alpha-InCl: theory against experiment

Lattice constant a. In the lab it is 12.373 Å (β (yellow, cubic)) and 12.37 Å (cubic). Calculations give 12.36 Å with r²SCAN, 11.82 Å with LDA, 12.26 Å with revPBE+D3, 12.94 Å with BEEF-vdW, 12.19 Å with MS2, 12.24 Å with PBE+D3, 12.57 Å with HSE, 12.3 Å with rev-vdW-DF2, 12.46 Å with r2SCAN+D4, 12.06 Å with GGA-PBEsol, 12.39 Å with r2SCANh, 12.36 Å with SCAN, 12.54 Å with PBE0 and 12.59 Å with GGA-PBE.

Density. Measurements give 4180 kg/m³, or 4.18 g/cm³ (298 K), 4.24 g/cm³ (β (yellow, cubic)) and 4.19 g/cm³ (yellow form). Calculations give 4.45 g/cm³ with r2SCAN+rVV10.

Formation energy. In the lab it is -186.2 kJ/mol, or -0.9649 eV/atom (formation enthalpy, cubic, 298 K), -44.5 kcal/mol, or -0.965 eV/atom (formation enthalpy, 298 K), -186 kJ/mol, or -0.964 eV/atom (formation enthalpy, 298 K) and -44.6 kcal/mol, or -0.967 eV/atom (formation enthalpy, single crystal, 298 K). Calculations give -0.825 eV/atom with MACE-MPA-0 (a learned potential that was trained on PBE), at its own relaxed structure and not DFT's, -1.02 eV/atom with BEEF-vdW, -0.988 eV/atom with r2SCAN0, -1.02 eV/atom with BEEF-vdW, with its ensemble's spread, -1.053 eV/atom with optB88-vdW, -0.917 eV/atom with LDA, -0.889 eV/atom with PBE0, -0.87 eV/atom with HSE, -0.822 eV/atom with GGA-PBEsol, -0.98 eV/atom with r²SCAN, -0.868 eV/atom with GGA-PBE, -1.22 eV/atom with vdW-DF2, -0.983 eV/atom with optB86b-vdW and -0.918 eV/atom with PBE+D3.

Cohesive energy. Measurements give 2.95 eV per atom. Calculations give 2.83 eV/atom with r²SCAN, 2.85 eV/atom with diffusion Monte Carlo, on the r2SCAN+rVV10 structure and 2.99 eV/atom with r2SCAN+rVV10.

Volume. In the lab it is 29.56 Å³/atom (diffraction). Calculations give 31.18 Å³/atom with GGA-PBE, 28.82 Å³/atom with revPBE+D3, 28.05 Å³/atom with revTPSS, 28.05 Å³/atom with HSEsol, 27.38 Å³/atom with GGA-PBEsol, 28.01 Å³/atom with r2SCAN+rVV10, 29.49 Å³/atom with r²SCAN, 29.58 Å³/atom with PET-OMATPES (a learned potential that was trained on r2SCAN), at its own relaxed structure and not DFT's, 32.03 Å³/atom with MACE-MPA-0 (a learned potential that was trained on PBE), at its own relaxed structure and not DFT's, 29.16 Å³/atom with PET-MAD (a learned potential that was trained on r2SCAN), at its own relaxed structure and not DFT's, 30.82 Å³/atom with PBE0, 29.72 Å³/atom with r2SCANh, 29.64 Å³/atom with optB88-vdW and 25.79 Å³/atom with LDA.